Computed values

r²SCAN predicts that MgPtSn2 (C2, No. 5) has a density of 8.57 g/cm³, an energy above competing phases of 126 meV/atom, a cohesive energy of 3.90 eV/atom and a states at Fermi level of 0.35 per eV per atom.
HSE gives Na2SO4 (Pnma) a calculated band gap of 7.19 eV.
AFQMC on cohesion (with the RPA's size correction) gives Ag3(HSeO4)(SeO4) (P1, No. 1) a cohesive energy by AFQMC of 3.34 eV per atom and a share of the cohesive energy that comes from correlation of 60 %.
r2SCAN+D4 predicts that Bi2ZnTiO6 (P312, No. 149) has a shear modulus of 33 GPa and a Young's modulus of 93 GPa.
r²SCAN gives Ni4Si3 (I-43d, No. 220) a density of 6.44 g/cm³, an energy above competing phases of 202 meV/atom, a cohesive energy of 4.96 eV/atom and a states at Fermi level of 0.45 per eV per atom.
HSE gives SrLaMnTaO6 (Pc, No. 7) a net magnetic moment of 0.00 μB/atom.
r²SCAN gives Cu3Sc5S4 (R-3m, No. 166) a density of 4.36 g/cm³, an energy above competing phases of 132 meV/atom, a cohesive energy of 5.00 eV/atom and a states at Fermi level of 0.45 per eV per atom.
r²SCAN gives Sr5GeAs2 (C2/c, No. 15) a volume of 33.5 Å³/atom.
r2SCAN+U+rVV10 predicts that hexagonal FeInO3 has a shear modulus of 75 GPa and a Young's modulus of 198 GPa.
GGA-PBEsol predicts that Ni2Pd6Te (C2/m, No. 12) has a volume of 14.7 Å³/atom.
r²SCAN gives Ag3VO4 (R-3) a formation energy of -1.20 eV/atom.
r2SCAN+U gives Ce2O3 (P-3m1) a largest atomic moment of 0.92 μB, a magnetisation of 0.00 T and a lead of parallel spins over the best other order of -2 meV per magnetic atom.
r²SCAN predicts that Sr2YSnN3 (P2_1/m, No. 11) has a calculated least direct gap of 0.81 eV.
Measurements on Sr2TiO4 (I4/mmm) find a highest zone-centre phonon of 578 cm⁻¹ (powder, Raman). a learned potential, harmonic, on a structure that the potential relaxed and DFT didn't gives Ruddlesden-Popper Sr2TiO4 (I4/mmm) a lowest optical phonon at Γ (negative if imaginary) by a learned potential of 123 cm⁻¹, a highest phonon at Γ without the LO shift by a learned potential of 580 cm⁻¹, a lowest phonon among the waves that double the cell (negative if imaginary) by a learned potential of 72 cm⁻¹, a most imaginary phonon (negative, or 0 if there is none) by a learned potential of 0 cm⁻¹, a top of the phonon spectrum by a learned potential of 842 cm⁻¹ and a mean phonon frequency by a learned potential of 307 cm⁻¹.
HSE predicts that BaSrRe2O6 (Fm-3m) has a formation energy of -2.14 eV/atom.
r²SCAN gives CoSnGe (P2_1, No. 4) a net magnetic moment of 0.03 μB/atom.
r2SCAN+rVV10 predicts that 2H-SnS2 (P-3m1) has an exfoliation energy of 16.1 meV/Å².
r²SCAN gives Nb5MoSb2 (I4/mcm, No. 140) a net magnetic moment of 0.00 μB/atom.
r²SCAN predicts that Fe2Ni2Ir (P4_2/mnm, No. 136) has a net magnetic moment of 1.70 μB/atom.
r²SCAN predicts that a (0 0 1)-oriented surface of ScTi4Co3Pd12 (P4mm, No. 99) has a surface energy of 1.87 J/m2.
r²SCAN predicts that Ta4N (I41md) has a density of 15.70 g/cm³, an energy above competing phases of 20 meV/atom, a cohesive energy of 7.93 eV/atom and a states at Fermi level of 0.36 per eV per atom.
r2SCAN+rVV10 gives ThMnSiTe (Pmmn, No. 59) a calculated band gap of 0.00 eV.
r²SCAN gives VNiC (P4/nmm, No. 129) a volume of 9.8 Å³/atom.
r²SCAN gives Nb2Mn (Cmmm) a formation energy of -0.01 eV/atom.